Computed values

InCuSn2 (P-6m2) was studied in PBEsol, where its average DOS within approximately ±0.2 eV of the Fermi level equals 0.454 states/eV per atom.

Within SevenNet-l3i5 (machine-learned potential), HfO₂ (Pca2₁) is found to have a V/N of 11.3 A^3/atom. As measured, HfO2 (P21/c) has a volume of 11.53 Å³/atom (diffraction).

Within PBE, SnGeSi₂O₈ (P1) (+0.5% biaxial strain in the (001) plane) is found to have a V/N of 16.5 A^3/atom.

Sr2BiNbO6 (I4/m) was studied in revTPSS, where its hole conductivity effective mass (directional harmonic mean) equals 0.406 m₀.

Within r2SCAN, KCsI₂ (P3̄m1) is found to have an electron effective mass of 0.36 m₀.

AlGa₂Sb₃ (I4̄m2) was studied in rSCAN, where its hole conductivity effective mass (directional harmonic mean) equals 0.103 m₀.

Within r2SCAN, GeZr₂O₆ (C222) (remark: without LO-TO splitting) is found to have an ω_max(Γ) of 998 1/cm.

Within PBE, HgCdSe₂ (P3m1) (+2.4% uniaxial strain along [1-100], other dimensions held) is found to have a calculated band gap of 0.00 eV.

Te (Pm3̄m) was studied in rSCAN, where its average DOS within approximately ±0.2 eV of the Fermi level equals 0.543 states/eV per atom and its Fermi velocity averaged over the Fermi surface equals 16.12 10⁵ m/s.

wurtzite AlAs (P6₃mc) was studied in PBEsol, where its V/N equals 22.8 A^3/atom. When AlAs (F-43m) is measured, the volume is 22.67 Å³/atom (diffraction).

Within PBE, CoF₃ (R3̄c) is found to have a spin polarization near the Fermi level of -58.42 % and a largest local magnetic moment (spin contribution) of 1.843 Bohr magnetons. Experimentally, it has an ordered moment of 4.4 μB (for Co, 4.2 K).

Within r2SCAN, TaTiSi₄ (F222) is found to have a distance from silicon to the furthest atom in its first coordination sphere of 3.254 Å.

cubic K₂SiF₆ (+1.6% uniaxial strain along [001], other dimensions held) was studied in BLYP (remark: doubtful), where its hole conductivity effective mass (directional harmonic mean) equals 5.385 m₀.

Si₃GeSn₂ (F222) was studied in r2SCAN, where its length of lattice vector a equals 2.987 Å, its unit cell dimension b equals 7.233 Å, its unit cell dimension c equals 22.20 Å, its ρ equals 5.459 g/cc and its mean nearest-neighbour distance equals 2.644 Å.

CsCl-type AlIr was studied in PBE (remark: without LO-TO splitting), where its ω_max(Γ) equals 280 1/cm.

Within PBEsol, rock-salt TiN (Fm3̄m) is found to have a formation energy from the elements of -1.96 eV per atom. In experiments on it, the formation enthalpy is -80.5 kcal/mol, or -1.75 eV/atom (face-centred cubic).

Within HSE06, a 2D slab of PbSnSSe (remark: doubtful) is found to have an electron affinity (EA) of 2.56 eV.

Within PET-MAD-S 1.6 (machine-learned potential), Al₂Nb₃Ti₃C₄ (P3m1) is found to have a C44 of 152.6 GPa.

Within LDA, Sn₂Ag₃Ni₃ (Pm) (+1% biaxial strain in the (001) plane) is found to have an average DOS within approximately ±0.2 eV of the Fermi level of 0.522 states/eV per atom, an energy difference ΔE with respect to the unstrained lattice of 2.288 meV atom⁻¹ and an average in-plane stress (σxx + σyy)/2 (tensile > 0) of 2.348 GPa.

Within PBEsol, InGe (I4̄m2) (remark: without LO-TO splitting) is found to have an ω_max(Γ) of 153 1/cm.

Within PBE, Ga₂SbCl (P6̄m2) is found to have a calculated band gap of 0.00 eV.

Within PBE+D3(BJ), VSe₂ (R3̄m) (on the lattice of TaSe2) is found to have a c-axis resistivity–mean free path product of 328.8 10⁻¹⁶ Ω m².

In₅GaN₆ (P3m1) (+1.5% biaxial strain in the (11-20) plane) was studied in PBE, where its calculated band gap equals 0.00 eV.

Within GFN1-xTB (tight binding), Zr₃HfS₈ (P4̄2m) is found to have a calculated band gap of 0.71 eV.